DFT-r2SCAN run on Li4PdGeTe (R3m) (remark: the magnetic order is undecided) finished: largest atomic moment = 0.12 μB, magnetisation = 0.04 T, size of the spin polarisation at Fermi level = 12 %
DFT-r2SCAN run on LaScO3 (Imma) (remark: without LO-TO splitting) finished: top optical phonon = 694 cm-1
DFT-r2SCAN run on spinel In2CdS4 finished: density = 4.80 g/cm³, energy above competing phases = -35 meV/atom, cohesive energy = 3.34 eV/atom; vs experiment: density 5 g/cm³
DFT-r2SCAN run on Mn-Co-Ga compound MnCo2Ga3 (P4/mmm) finished: mean ε2 of the transitions between bands from 800 to 2500 nm = 35.0, mean absorption of a small sphere in water from 700 to 1350 nm = 6.2 μm² per μm³, mean absorption of a small sphere in water from 400 to 700 nm = 16.9 μm² per μm³
DFT-HSE06 run on Ga2ZnGeN4 (I-42m), temperature: 300 finished: lattice thermal conductivity along c at 300 K by the Boltzmann equation in HSE06 = 89.98 W/(m K)
Boltzmann transport with scattering in proportion to the density of states (r²SCAN's bands fitted to HSE06's, with spin-orbit coupling) run on ZnAg2SiTe4 (Pmn21), temperature: 600, bands: hse06, doping: 19 finished: Seebeck coefficient with 10¹⁹ electrons per cm³ at 600 K, with scattering in proportion to the density of states = -97 μV/K, Seebeck coefficient with 10¹⁹ holes per cm³ at 600 K, with scattering in proportion to the density of states = 215 μV/K
r²SCAN+DMFT at 600 K with a fixed double counting, paramagnetic, with an assumed rate for phonons run on Co-Pd-Cu compound CoPd2Cu (P-6m2), double counting: fixed, bands: r2scan, kelvin: 600 finished: resistivity at 600 K by DMFT = 70 μΩ cm, Seebeck coefficient at 600 K by DMFT = -24 μV/K
r²SCAN+rVV10 run on Mg-Bi compound MgBi2 (I4122) finished: net moment = 0.0 μB/atom
r²SCAN+rVV10 run on HgPoS2(01-18) surface (R-3m) (remark: perhaps lowered by a distortion) finished: surface energy = 0.4 J/m2
r²SCAN+rVV10 run on cubic perovskite CsCdBr3 (Pm-3m) finished: energy of formation = -1.5 eV/atom; vs experiment: CsCdBr3 (P63/mmc): formation enthalpy -743 kJ/mol, or -1.54 eV/atom (powder, 298.1 K, solution calorimetry)
DFT-r2SCAN run on Mo3B2 (P4/mbm), (110) surface finished: surface energy = 3.2 J/m2
DFT-HSE06 run on huanzalaite (WMgO4) finished: lattice thermal conductivity along a at 300 K by the Boltzmann equation in HSE06 = 6.06 W/(m K), lattice thermal conductivity along b at 300 K by the Boltzmann equation in HSE06 = 4.45 W/(m K), lattice thermal conductivity along c at 300 K by the Boltzmann equation in HSE06 = 8.91 W/(m K), free path beyond which half of the heat is carried at 300 K by the Boltzmann equation in HSE06 = 24.0 nm, mean lattice thermal conductivity with one isotope of each element at 300 K by the Boltzmann equation in HSE06 = 6.53 W/(m K), share of the heat-carrying phonons' scattering that is by four-phonon collisions at 300 K by the Boltzmann equation in HSE06 = 4.8 %